formula	symmetry	case	measured	functional	remark	average volume per atom [Å^3/atom]
Bi3 Ge1 Sb1 Te7	P3m1	[11-20] axis strained uniaxially by -2.4%	-	rev-vdW-DF2	-	32.6
NaBiTe2	P4/mmm	-	-	DFT (r2SCAN)	-	31.7
rhombohedral barium titanate	-	-	volume = 12.84 Å³/atom (diffraction)	DFT (PBEsol)	-	12.9
Li8 O6 Zr1	R-3	-	-	rigid-ion Morse (force field)	-	9.1
O4 Si1 Sn1	Cmmm	[001] axis strained uniaxially by -0.5%	-	DFT (PBEsol)	-	9.9
Hf1 Nb1 O8 Ta1 Zr1	Cmm2	[100] axis strained uniaxially by +3%	-	DFT (r2SCAN)	-	12.5
indium monotelluride	I4/mcm	+1% (001) biaxial strain	unstrained InTe (Fm-3m): volume = 29.22 Å³/atom (diffraction)	SevenNet-l3i5 (machine-learned potential)	-	34.4
Fe4 P1	Pm-3m	-	-	DFT (PBE)	doubtful	14.4
SnSe	P63mc	-	SnSe (Fm-3m): volume = 27.27 Å³/atom (diffraction)	DFT (LDA)	-	32.1
zinc-blende GaP	F-43m	-	volume = 20.24 Å³/atom (diffraction)	DFT (PBE)	-	20.9
C5 Nb5 Ti1	Cm	-	-	PET-OMat-S (machine-learned potential)	-	12.2
Ge3 O6 S1	Cmcm	-	-	rev-vdW-DF2	-	14.8